DFT results

TPSS gives Li2AuSn [No. 216] (at 4 gigapascals) an average volume per atom of 16.3 A^3/atom. Experimentally, Li2AuSn (F-43m) at ambient pressure has a volume of 16.68 Å³/atom (diffraction).
BLYP gives BaAlGeH [No. 156] (+2% biaxial strain parallel to (0001)) an average volume per atom of 24.0 A^3/atom. As measured, unstrained BaAlGeH (P3m1) has a volume of 21.32 Å³/atom (300 K, diffraction).
LDA predicts that BN [No. 42] (-1% biaxial strain parallel to (010)) has an average volume per atom of 8.6 A^3/atom. In the lab, unstrained BN (F-43m) shows a volume of 5.91 Å³/atom (diffraction).
PET-MAD-S 1.6 (machine-learned potential) gives Sc2GaN3 [Immm] an average volume per atom of 10.8 A^3/atom.
GGA-PBE gives L12 PtCu3 (at 12 gigapascals) an average volume per atom of 12.2 A^3/atom.
GFN1-xTB (tight binding) gives graphite (C) [No. 194] an average volume per atom of 8.6 A^3/atom. In the lab, it shows a volume of 8.82 Å³/atom (diffraction).
r²SCAN gives Zr2NbCN2 [No. 107] an average volume per atom of 11.9 A^3/atom.
PET-OMat-S (machine-learned potential) gives AlGa3N4 [P-43m] an average volume per atom of 11.5 A^3/atom.
EAM (force field) gives AlCu [No. 129] (remark: doubtful: it relaxed to a cell whose proportions differ from the given one's by over 8%) an average volume per atom of 14.5 A^3/atom. Experiment gives AlCu (C2/m) a volume of 14.03 Å³/atom (diffraction).
GGA-PBEsol gives Ta2Nb3 [No. 166] an average volume per atom of 17.6 A^3/atom.
GGA-PBEsol predicts that SrIr2 [Fd-3m] has an average volume per atom of 18.6 A^3/atom.
rigid-ion Morse (force field) gives ilmenite-type MgSnO3 [No. 148] an average volume per atom of 11.5 A^3/atom.
GGA-PBEsol predicts that Al3BP4 [No. 215] has an average volume per atom of 18.0 A^3/atom.
EAM (force field) gives Ta3Mo [No. 123] an average volume per atom of 17.3 A^3/atom.
MEAM (force field) predicts that AlN has an average volume per atom of 10.4 A^3/atom. Experimentally, AlN (P63mc) has a volume of 10.43 Å³/atom (diffraction).
Stillinger-Weber (force field) gives CdTe (+1% biaxial strain parallel to (001)) an average volume per atom of 34.3 A^3/atom. In experiments on unstrained CdTe (F-43m), the volume is 34.01 Å³/atom (diffraction).